LDA gives ordered Ba0.75Ca0.25 (Fm-3m) a V/N of 49.2 Å³ per atom. PBEsol gives BaSrAl2Ga2O8 (P-3) a V/N of 14.0 Å³ per atom. TM gives Al6P3As2Sb (P-4m2) a V/N of 22.3 Å³ per atom. r²SCAN gives cesium silver bismuth chloride double perovskite (-2.4% equibiaxial strain in (001)) a V/N of 30.8 Å³ per atom. Experimentally, unstrained Cs2AgBiCl6 (Fm-3m) has a volume of 31.43 Å³/atom (293 K, diffraction). HSEsol gives L10 NiPt a V/N of 13.1 Å³ per atom. HSE06 predicts that 8H-zinc(II) sulfide (-1.2% equibiaxial strain in (10-10)) has a V/N of 19.7 Å³ per atom. Experiment gives unstrained ZnS (8-layer polytype, P63mc) a volume of 19.71 Å³/atom (diffraction). r²SCAN gives TiB3 (C2/m) a V/N of 8.5 Å³ per atom. HSE06+D3(BJ) gives TaMoSSe3 (P3m1) a V/N of 19.1 Å³ per atom. OFR2 gives ordered Cd0.25Hg0.75Se (P-43m) a V/N of 28.9 Å³ per atom. PET-MAD-S 1.6 (machine-learned potential) gives SnSi2 (I4_1/amd) (+1.6% equibiaxial strain in (110)) a V/N of 25.0 Å³ per atom. r²SCAN gives RbFeSe2 (C2/c) (-0.8% equibiaxial strain in (010)) a V/N of 30.0 Å³ per atom. HSE06 gives ordered Al0.5Sc0.5N (C2/m) a V/N of 9.9 Å³ per atom. HSE06 predicts that Cu5Ga (Cmmm) (-1% equibiaxial strain in (001)) has a V/N of 12.3 Å³ per atom. rVV10 gives C2HgN2S2 (C2/m) (at 1 GPa) a V/N of 18.7 Å³ per atom. Experimentally, C2HgN2S2 (C2/m) at ambient pressure has a volume of 20.12 Å³/atom (diffraction). HSE06 gives Ca2Rh3As (R-3m) a V/N of 17.4 Å³ per atom. r2SCAN+SOC predicts that SrIn2I4 (C2/m) (at 2 GPa) has a V/N of 38.8 Å³ per atom.